Computed values

Cd substituting for Zn (site 1 of 5) in Mg3Zn5Se4Te4 [Pm] (1 in 10) was studied in HSE06, where its calculated maximum bandgap in the neighbourhood of the Fermi energy equals 2.039 eV and its calculated HOMO-LUMO energy gap ΔE_HL equals 2.039 eV.

Within optB88-vdW, a (10-10)-oriented hexagonal AlLa6Sb2 surface [P-62m] (22.0 Å film) is found to have a DOS near E_F (about ±0.2 eV) of 1.388 states/eV per atom.

CsCl-type CsAu [Pm-3m] was studied in r2SCAN, where its V/N equals 39 Å^3/atom. As measured, it has a volume of 38.60 Å³/atom (293 K, diffraction).

The (11-20) surface of CaIrGaAl [R3m] (17.1 Å film) was studied in BEEF-vdW, where its vacuum work function equals 4.2 eV.

monoclinic AlMnSc2C [C2/m] was studied in PBEsol+DMFT, where its highest long-lived on-site d-electron moment in the paramagnetic (PM) phase equals 0.466 Bohr magnetons, its largest instantaneous d-shell magnetic moment equals 2.037 Bohr magnetons and its mass enhancement factor equals 1.353.

Cd on the Ti site in η-Cu3Ti3O (1 in 12) was studied in HSE06, where its substitutional energy equals 1.2 eV.

Within mBEEF, an atomically thin sheet of rhombohedral ZrSHCl [R3m] (1 layer) (remark: doubtful: it includes the strain energy of another functional's geometry) is found to have a formation energy per atom of -1.4 eV/atom.

Within PBEsol, a neutral vacant P site in tetragonal Co2LaBP [I4mm] (25-atom cell) is found to have a DOS near E_F (about ±0.4 eV) of 0.648 states/eV per atom.

Within PBEsol, monoclinic Al2Rb2Se3S [Pm] is found to have a V/N of 34 Å^3/atom.

Within r2SCAN, In on the Ge site in monoclinic zirconium orthogermanate [C2/c] (1 in 4) is found to have a substitutional energy of 2.9 eV.

Within rVV10, Co on the Cu site in tetragonal Cu2LaSb2Se2O4 [I4/mmm] (1 in 8) is found to have a DOS near E_F (about ±0.4 eV) of 0.289 states/eV per atom, a spin polarization P close to the Fermi level of -4.29 %, a total spin moment m_s of the cell of 2.768 Bohr magnetons and a maximum local spin moment of 1.914 Bohr magnetons.

tetragonal GaRu4 [I4/m] was studied in r2SCAN, where its a equals 6.025 Å, its lattice parameter c equals 3.777 Å, its ρ_calc equals 11.48 g/cm³, its mean nearest-neighbour distance equals 2.651 Å and its mean bond length at the Ga site for 12-fold coordination equals 2.695 Å.

Within PET-OMat-S (machine-learned potential), trigonal CuMnLi14O9 [P3] is found to have a bulk elastic modulus of 78 GPa.

Te on the Se site (next to 6 La) in tetragonal YLa4Se5 [I4/mmm] (1 in 25) was studied in r2SCAN+SOC, where its DOS near E_F (about ±0.4 eV) equals 0.567 states/eV per atom.

Within HSE06, a slab model of the (101) surface of platinum monosilicide (about 8 Å thick, with Ni for the outermost Pt) is found to have an ionization potential (IP) of 4.8 eV.

Pb2TiRuO6 [Pm] was studied in HSE06+D3, where its ρ_calc equals 7.987 g/cm³, its mean nearest-neighbour distance equals 1.995 Å, its a equals 6.740 Å, its b equals 3.133 Å, its lattice parameter c equals 7.114 Å and its conventional unit-cell parameter β equals 114.2 °.

Within rMS-RPBEl, In4Ga2Sb5P [C2] (remark: doubtful: it includes the strain energy of another functional's geometry) is found to have a mixing energy relative to In2GaSb3 and In2GaP3 in the C2/m structure of 2.806 meV atom⁻¹.

Within r2SCAN, Si on the N site (site 4 of 5) in orthorhombic GaSc3N4 [Pmmm] (3.12% Si) is found to have a calculated maximum bandgap in the neighbourhood of the Fermi energy of 0.344 eV and a calculated HOMO-LUMO energy gap ΔE_HL of 0.344 eV.

Within BEEF-vdW, tetragonal FeNi3 [P4/mmm] is found to have a net spin moment of 1.1 Bohr magnetons per atom. As measured, FeNi3 (Cu3Au type, Pm-3m) has a saturation moment per atom of 1.2 μB (ordered, approximate).

Within HSE06, a (10-10)-oriented hexagonal Co3FeSc2 surface [P63/mmc] (8.4 Å film) is found to have a net spin moment of 1.1 Bohr magnetons per atom.

Within HSE06, the (110) surface of Ta2VFe [P4/mmm] (6.5 Å film) is found to have a calculated E_gap of 0.0 eV.

A neutral vacant Mn site in hexagonal NiFe2Mn [P-6m2] (36-atom cell) was studied in PBEsol+DMFT, where its highest long-lived on-site d-electron moment in the paramagnetic (PM) phase equals 3.275 Bohr magnetons and its largest instantaneous d-shell magnetic moment equals 3.515 Bohr magnetons.

a (100)-oriented tetragonal TlNa2PO4 surface [I-42m] (14.1 Å film) was studied in HISS+SOC, where its calculated E_gap equals 3.7 eV.

The (100) surface of SrZn3 [C2/m] (10.6 Å film) was studied in r2SCAN, where its DOS near E_F (about ±0.4 eV) equals 0.474 states/eV per atom.

The (100) surface of LaZrSi [P4/nmm] (4.3 Å film) was studied in PBEsol, where its DOS near E_F (about ±0.2 eV) equals 1.539 states/eV per atom.

a (100)-oriented tetragonal NiPdSrSb2 surface [P4/nmm] (9.0 Å film) was studied in r2SCAN, where its vacuum work function equals 3.9 eV.

Within PET-OMat-S (machine-learned potential), a (100)-oriented orthorhombic AlPt2 surface [Pnma] (10.8 Å film) is found to have a surface energy per unit area of 1.7 J m-2.

Ni8Al [I4/mmm] was studied in PBEsol+SOC, where its net spin moment equals 0.3 Bohr magnetons per atom.

Within HSE06, a neutral Cr vacancy (site 2 of 2) in CaCr2HfO6 [R3] (40-atom cell, from the pure elements) (remark: doubtful: it includes the strain energy of another functional's geometry) is found to have an E_form of 7.1 eV.

monoclinic CaBa5O6 [C2/m] was studied in r2SCAN (remark: doubtful), where its CBM effective mass equals 0.52 m₀.

a (0001)-oriented hexagonal Hg3Eu surface [P63/mmc] (10.1 Å film) was studied in r2SCAN (remark: not the ground state), where its surface energy per unit area equals 0.6 J m-2.

The neutral Cu interstitial in triclinic SnCd3K2P4 [P1] (30-atom cell, from the pure elements) was studied in PET-MAD-S 1.6 (machine-learned potential), where its E_form equals 1.0 eV.